DFT results

* In2Ga2SeTe3 [Fmm2]: MACE-MPA-0 (machine-learned potential) lowest ω<sub>opt</sub>(Γ) (< 0 if imaginary) -52.91 cm-1
* Ba<sub>8</sub>Sb<sub>4</sub>OH<sub>2</sub> [I4/mmm, #139], (001) biaxial strain, ε = -1.2%: PET-OMat-S (machine-learned potential) mean atomic volume 34.5 Å³/atom
* bismuth iron aluminum oxide Bi<sub>2</sub>FeAlO<sub>6</sub> [R3, #146]: vdW-DF-cx (remark: not the ground state) maximum local spin moment 3.939 μB
* wurtzite aluminum nitride: GW (G0W0@PBE) calculated electronic band gap 5.46 eV [observed: band gap = 6.2 eV (wurtzite, 298 K)]
* Al<sub>2</sub>Ga<sub>2</sub>As<sub>3</sub>Sb [Pm, #6]: GFN1-xTB (tight binding) compression modulus 61 GPa
* aluminium phosphate [P2<sub>1</sub>, #4]: HSEsol calculated electronic band gap 7.27 eV [observed: AlPO4 (phase not stated): optical gap = 8.1 eV]
* yttrium scandium aluminum nitride YScAl<sub>4</sub>N<sub>6</sub> [Cm, #8], (001) biaxial strain, ε = -0.75%: r2SCAN meta-GGA calculated electronic band gap 1.85 eV
* cadmium magnesium cobalt oxide CdMg<sub>2</sub>CoO<sub>4</sub> [Pm, #6]: DFT (PBEsol) density 4.615 g/cm³, avg. NN distance r<sub>NN</sub> 1.982 angstrom, lattice parameter a 5.305 angstrom, b-axis lattice constant 3.316 angstrom, c lattice constant 5.810 angstrom, cell angle beta (conventional cell) 90.75 deg
* AlGaNSb [Pm, #6]: DFT (PBE) E<sub>form</sub> -0.19 eV/atom
* barium calcium zirconium oxide Ba<sub>7</sub>CaZr<sub>8</sub>O<sub>24</sub> [Pm-3m, #221]: SevenNet-l3i5+D3(BJ) (machine-learned potential) E<sub>form</sub> -3.30 eV/atom
* calcium zirconium oxide [P4mm, #99], with the lattice vectors of PbZrO<sub>3</sub>: GW (G0W0@PBE) calculated electronic band gap 4.86 eV
* SnHfSi<sub>2</sub>O<sub>8</sub> [I-4m2, #119]: MACE-MPA-0 (machine-learned potential) G<sub>VRH</sub> 90.90 GPa, polycrystalline Young's modulus (Hill) 237.6 GPa, elastic tensor component C<sub>11</sub> 361.5 GPa, elastic tensor component C<sub>12</sub> 69.30 GPa, elastic tensor component C<sub>13</sub> 143.5 GPa, elastic tensor component C<sub>33</sub> 444.5 GPa
* intermetallic Hf<sub>2</sub>Pd [I4/mmm, #139], with the lattice vectors of Hf<sub>2</sub>Au: DFT (PBEsol) ρλ perpendicular to the c-axis 14.14 10⁻¹⁶ Ω m², out-of-plane (c-axis) ρλ product 9.162 10⁻¹⁶ Ω m²
* WC-type hafnium mononitride: RPBE mean atomic volume 12.3 Å³/atom [observed: HfN (Fm-3m): volume = 11.53 Å³/atom (diffraction)]
* chromium mononitride [I4/mmm, #139], (001) biaxial strain, ε = +0.5%: DFT-LDA (remark: doubtful) mean density of states in a window of roughly ±0.4 eV centred on E<sub>F</sub> 0.723 states/eV per atom
* GeSi<sub>3</sub> [P3m1, #156], at 2 gigapascals: TPSS calculated electronic band gap 0.39 eV